| Formula | Space group | System | Functional | Remark | Computed band gap [eV] | experiment |
|---|---|---|---|---|---|---|
| V2MoO8 | Cmm2 | +2% uniaxial strain along [001], other dimensions held | HSE06 | doubtful: it relaxed to a cell whose proportions differ from the given one's by over 8% | 2.69 | - |
| orthorhombic strontium metaborate | Cccm | - | B3LYP | - | 6.88 | - |
| Sr3Sb2O8 | R-3m | - | vdW-DF2 | - | 2.06 | - |
| rhombohedral CoLuF6 | R-3 | - | r2SCAN | doubtful: the run may have ended in a false, metastable or unconverged electronic or spin state | 0.00 | - |
| monoclinic magnesium antimonate | C2/m | - | PBEsol | - | 1.37 | MgSb2O6 (P42/mnm): optical gap 4.05 eV (the middle of three measurements from 3.86 to 4.3 eV, at an unstated temperature) |
| aluminium nitride | - | - | DD-r²SCANH | - | 6.67 | band gap 6.19 eV (7 K) |
| Al2CS | P-4m2 | - | PBE0 | - | 1.90 | - |
| orthorhombic LiCuPt2 | Pmmm | on the lattice of Pt2CuZn | HSE06 | - | 0.00 | - |